Simulation summary

HSE06+D3 run on beta-tellurium dioxide (Pbca) finished: calculated energy band gap = 3.3 eV; vs expt.: optical gap = 3.7 eV (optical absorption)
r2SCAN run on tetragonal Ag2 Ge1 Mn1 Te4 (I-4) finished: calculated energy band gap = 0.7 eV
HSE06 run on orthorhombic Ga1 O6 Tb3 (Cmc21) (remark: 4f levels left out) finished: calculated energy band gap = 5.3 eV
r2SCANh run on Mg16Ge7Si8CN32 (Cm) finished: calculated energy band gap = 3.8 eV
rev-vdW-DF2 run on orthorhombic In1 Te3 Y1 (Cmc21) finished: calculated energy band gap = 0.7 eV
GW (G₀W₀@HSE06) run on tetragonal Ag1 In2 Sb1 Te2 (I-4m2), start: HSE06 finished: calculated energy band gap = 0.6 eV
DD-RSH-CAM with spin-orbit coupling run on Ba2HfO4 (I4/mmm) finished: calculated energy band gap = 6.1 eV
HSE06 run on Ca3Zr2O7 (Cmc21) finished: calculated energy band gap = 5.6 eV
HSE06 run on monoclinic Ba1 La2 O14 Te5 (C2/c) finished: calculated energy band gap = 4.5 eV
HSEsol run on tetragonal Cl40 Hg1 Tl24 Zn7 (I-4m2) finished: calculated energy band gap = 3.3 eV
HSE06 run on monoclinic Cu2 S1 Se2 Sn1 (Cc) finished: calculated energy band gap = 0.3 eV
G0W0 with spin-orbit coupling run on rhombohedral ordered GeTe0.5Se0.5 (R-3m) finished: calculated energy band gap = 0.4 eV
r2SCAN run on orthorhombic Ga1 N1 V3 (Cmcm), no spin finished: calculated energy band gap = 0.0 eV
HSE06 run on tetragonal Ga1 Li1 Mg1 S4 Sr1 (I-4) finished: calculated energy band gap = 4.3 eV
r2SCAN run on BaCaAg2 (Pmma) finished: calculated energy band gap = 0.0 eV
r2SCAN+rVV10 run on Tl7Bi (I4/mmm) finished: calculated energy band gap = 0.0 eV